- double perovskite Ba2MgUO6: r²SCAN, harmonic r2SCAN frequency of the lowest optical mode at Γ (negative values denote imaginary frequencies) -6 cm⁻¹, highest Γ-point phonon frequency without LO-TO splitting (r2SCAN) 751 cm⁻¹, ω_min at cell-doubling q-points (r2SCAN, negative if imaginary) 67 cm⁻¹, max. phonon freq. (r2SCAN) 751 cm⁻¹, frequency of the octahedral tilting phonon from r2SCAN (imaginary values given as negative) -6 cm⁻¹; vs observed: highest zone-centre phonon 753 cm⁻¹ (powder, Raman)
- germanium tetrahydride (GeH4) (space group Imm2, orthorhombic): r²SCAN+D4, harmonic r2SCAN frequency of the lowest optical mode at Γ (negative values denote imaginary frequencies) -926 cm⁻¹, highest Γ-point phonon frequency without LO-TO splitting (r2SCAN) 2164 cm⁻¹, ω_min at cell-doubling q-points (r2SCAN, negative if imaginary) -918 cm⁻¹, largest imaginary phonon frequency (r2SCAN, given as negative, 0 if none) -926 cm⁻¹, max. phonon freq. (r2SCAN) 2191 cm⁻¹
- RbNaO (space group P4/nmm): r²SCAN, harmonic r2SCAN frequency of the lowest optical mode at Γ (negative values denote imaginary frequencies) 83 cm⁻¹, highest Γ-point phonon frequency without LO-TO splitting (r2SCAN) 308 cm⁻¹, ω_min at cell-doubling q-points (r2SCAN, negative if imaginary) 28 cm⁻¹, largest imaginary phonon frequency (r2SCAN, given as negative, 0 if none) 0 cm⁻¹, max. phonon freq. (r2SCAN) 401 cm⁻¹, average phonon frequency (r2SCAN) 183 cm⁻¹
- double perovskite Pb2MgTeO6 (space group R-3, rhombohedral): r²SCAN, harmonic r2SCAN frequency of the lowest optical mode at Γ (negative values denote imaginary frequencies) -28 cm⁻¹, highest Γ-point phonon frequency without LO-TO splitting (r2SCAN) 746 cm⁻¹, ω_min at cell-doubling q-points (r2SCAN, negative if imaginary) 6 cm⁻¹, largest imaginary phonon frequency (r2SCAN, given as negative, 0 if none) -28 cm⁻¹, max. phonon freq. (r2SCAN) 747 cm⁻¹; vs observed: Pb2MgTeO6 (Fm-3m): highest zone-centre phonon 761 cm⁻¹ (powder, Raman)
- vacancy-ordered double perovskite cesium hexaiodotellurate: r²SCAN+rVV10, harmonic r2SCAN frequency of the lowest optical mode at Γ (negative values denote imaginary frequencies) 16 cm⁻¹, highest Γ-point phonon frequency without LO-TO splitting (r2SCAN) 160 cm⁻¹, ω_min at cell-doubling q-points (r2SCAN, negative if imaginary) 17 cm⁻¹, largest imaginary phonon frequency (r2SCAN, given as negative, 0 if none) 0 cm⁻¹, max. phonon freq. (r2SCAN) 180 cm⁻¹, average phonon frequency (r2SCAN) 66 cm⁻¹
- calcite-type AlBO3 (space group R-3c): r²SCAN, harmonic r2SCAN frequency of the lowest optical mode at Γ (negative values denote imaginary frequencies) 322 cm⁻¹, highest Γ-point phonon frequency without LO-TO splitting (r2SCAN) 1266 cm⁻¹, ω_min at cell-doubling q-points (r2SCAN, negative if imaginary) 201 cm⁻¹, largest imaginary phonon frequency (r2SCAN, given as negative, 0 if none) 0 cm⁻¹, max. phonon freq. (r2SCAN) 1452 cm⁻¹, average phonon frequency (r2SCAN) 616 cm⁻¹
- RbBi2BrF6 (space group P-3m1): r²SCAN+rVV10, harmonic r2SCAN frequency of the lowest optical mode at Γ (negative values denote imaginary frequencies) -32 cm⁻¹, highest Γ-point phonon frequency without LO-TO splitting (r2SCAN) 494 cm⁻¹, ω_min at cell-doubling q-points (r2SCAN, negative if imaginary) -31 cm⁻¹, largest imaginary phonon frequency (r2SCAN, given as negative, 0 if none) -32 cm⁻¹, max. phonon freq. (r2SCAN) 497 cm⁻¹
- (SOCl2)2(Cl2) (space group P-1, triclinic): r²SCAN+D4, harmonic r2SCAN frequency of the lowest optical mode at Γ (negative values denote imaginary frequencies) 34 cm⁻¹, highest Γ-point phonon frequency without LO-TO splitting (r2SCAN) 1231 cm⁻¹, ω_min at cell-doubling q-points (r2SCAN, negative if imaginary) 13 cm⁻¹, largest imaginary phonon frequency (r2SCAN, given as negative, 0 if none) 0 cm⁻¹, max. phonon freq. (r2SCAN) 1237 cm⁻¹, average phonon frequency (r2SCAN) 251 cm⁻¹
- CuScS2 (space group P3m1, trigonal): r²SCAN, harmonic r2SCAN frequency of the lowest optical mode at Γ (negative values denote imaginary frequencies) 100 cm⁻¹, highest Γ-point phonon frequency without LO-TO splitting (r2SCAN) 371 cm⁻¹, ω_min at cell-doubling q-points (r2SCAN, negative if imaginary) 49 cm⁻¹, largest imaginary phonon frequency (r2SCAN, given as negative, 0 if none) 0 cm⁻¹, max. phonon freq. (r2SCAN) 400 cm⁻¹, average phonon frequency (r2SCAN) 210 cm⁻¹
- Y2ScB4N (space group P63/mmc, hexagonal): r²SCAN, harmonic r2SCAN frequency of the lowest optical mode at Γ (negative values denote imaginary frequencies) 80 cm⁻¹, highest Γ-point phonon frequency without LO-TO splitting (r2SCAN) 675 cm⁻¹, ω_min at cell-doubling q-points (r2SCAN, negative if imaginary) 45 cm⁻¹, largest imaginary phonon frequency (r2SCAN, given as negative, 0 if none) 0 cm⁻¹, max. phonon freq. (r2SCAN) 694 cm⁻¹, average phonon frequency (r2SCAN) 404 cm⁻¹
- Na2LiSn (space group F-43m): r²SCAN, harmonic r2SCAN frequency of the lowest optical mode at Γ (negative values denote imaginary frequencies) 112 cm⁻¹, highest Γ-point phonon frequency without LO-TO splitting (r2SCAN) 234 cm⁻¹, ω_min at cell-doubling q-points (r2SCAN, negative if imaginary) 49 cm⁻¹, largest imaginary phonon frequency (r2SCAN, given as negative, 0 if none) 0 cm⁻¹, max. phonon freq. (r2SCAN) 252 cm⁻¹, average phonon frequency (r2SCAN) 143 cm⁻¹
- NaTl2LuF6 (space group Fm-3m): r²SCAN, harmonic r2SCAN frequency of the lowest optical mode at Γ (negative values denote imaginary frequencies) -55 cm⁻¹, highest Γ-point phonon frequency without LO-TO splitting (r2SCAN) 508 cm⁻¹, ω_min at cell-doubling q-points (r2SCAN, negative if imaginary) -46 cm⁻¹, largest imaginary phonon frequency (r2SCAN, given as negative, 0 if none) -55 cm⁻¹, max. phonon freq. (r2SCAN) 508 cm⁻¹